scandium trichloride (space group P$\bar{3}$1m) was studied in r²SCAN, where its average volume per atom equals 27.6 Å^3/atom. In the lab, ScCl3 (R-3) shows a volume of 26.11 Å³/atom (293 K, diffraction).
FeRe$_{2}$Ge$_{5}$ (space group P$\bar{4}$n2) was studied in r²SCAN, where its average volume per atom equals 14.8 Å^3/atom.
ZrCuKTe$_{3}$ (space group Cmcm) was studied in r2SCAN+rVV10, where its average volume per atom equals 29.0 Å^3/atom.
Mn$_{2}$BaSi$_{2}$ (space group I4/mmm) was studied in r²SCAN, where its average volume per atom equals 20.7 Å^3/atom.
Sr3V5O12 (space group Ia-3d) was studied in r²SCAN, where its average volume per atom equals 12.8 Å^3/atom.
Within r²SCAN, Al$_{2}$Mg$_{4}$La (space group Cmmm) is found to have an average volume per atom of 23.8 Å^3/atom.
B2 nickel monosilicide was studied in r²SCAN, where its average volume per atom equals 11.0 Å^3/atom. Experiment gives NiSi (Pnma) a volume of 12.09 Å³/atom (diffraction).
β-bismuth tetratitanate was studied in r2SCAN+rVV10, where its average volume per atom equals 12.1 Å^3/atom. As measured, it has a volume of 12.24 Å³/atom (diffraction).
TcBi$_{23}$Te$_{24}$Se$_{24}$ (space group Cm) was studied in r2SCAN+rVV10, where its average volume per atom equals 31.3 Å^3/atom.
AuZn$_{16}$Ag$_{7}$B$_{8}$O$_{32}$ (space group I$\bar{4}$2m) (no spin) was studied in r2SCANh, where its average volume per atom equals 10.3 Å^3/atom.
LiMg5Ga3 (space group P63/mcm) was studied in r²SCAN, where its average volume per atom equals 19.2 Å^3/atom.
Within r²SCAN, Pt$_{3}$CaAs (space group P4/nmm) is found to have an average volume per atom of 18.5 Å^3/atom.
Within r2SCAN+rVV10, rhombohedral germanium(II) telluride is found to have an average volume per atom of 27.2 Å^3/atom. When GeTe (Fm-3m) is measured, the volume is 27.16 Å³/atom (diffraction).
Within revTPSS, AlCr$_{8}$Ta$_{3}$ (space group P3m1) is found to have an average volume per atom of 13.2 Å^3/atom.
SrRhPtSn2 (space group P4/nmm) was studied in r²SCAN, where its average volume per atom equals 22.6 Å^3/atom.
TaRu2 (space group Pnma) was studied in r²SCAN, where its average volume per atom equals 15.0 Å^3/atom.
Within r2SCAN+rVV10, SrBiVO5 (space group P-1) is found to have an average volume per atom of 15.3 Å^3/atom.
MgCu$_{2}$O$_{4}$ (space group I4$_{1}$/amd) was studied in r2SCAN+U, where its average volume per atom equals 11.2 Å^3/atom.
Within r2SCAN+rVV10, AlCsS$_{3}$ (space group P2$_{1}$/c) is found to have an average volume per atom of 27.9 Å^3/atom.
NiAu (space group P4/nmm) was studied in r²SCAN, where its average volume per atom equals 14.1 Å^3/atom.
Within r2SCAN+rVV10, strontium zirconium selenide (space group Pnma) is found to have an average volume per atom of 25.8 Å^3/atom.
Within r²SCAN, CrNi4 (space group I4/m) is found to have an average volume per atom of 10.8 Å^3/atom.
Sc2TeS (space group R-3m) was studied in r2SCAN+rVV10, where its average volume per atom equals 21.1 Å^3/atom.
Within r²SCAN, SnAl$_{3}$Co$_{4}$ (space group R$\bar{3}$m) is found to have an average volume per atom of 12.4 Å^3/atom.
Within r2SCANh, Sr$_{16}$Ge$_{15}$VO$_{48}$ (space group Fm$\bar{3}$m) is found to have an average volume per atom of 10.9 Å^3/atom.
Sr11CaCo6Si12O42 (space group P1) was studied in r2SCAN+U, where its average volume per atom equals 13.8 Å^3/atom.
Within r2SCAN+rVV10, Sn$_{5}$La (space group P4/mmm) is found to have an average volume per atom of 28.1 Å^3/atom.
Ni$_{4}$Fe$_{3}$ (space group I4/mmm) was studied in r²SCAN, where its average volume per atom equals 11.1 Å^3/atom.
Within r²SCAN, Pt$_{2}$Ni$_{3}$Fe$_{3}$ (space group Pmmm) is found to have an average volume per atom of 12.4 Å^3/atom.
pyrite-type copper diselenide was studied in r²SCAN, where its average volume per atom equals 19.2 Å^3/atom. Experimentally, CuSe2 (Pnnm) has a volume of 19.43 Å³/atom (diffraction).
P$_{2}$Te$_{2}$O$_{9}$ (space group Cc) was studied in HSE, where its average volume per atom equals 13.4 Å^3/atom. In experiments on it, the volume is 13.21 Å³/atom (298 K, diffraction).
Within r²SCAN, Na2PO3 (space group C2/m) is found to have an average volume per atom of 12.9 Å^3/atom.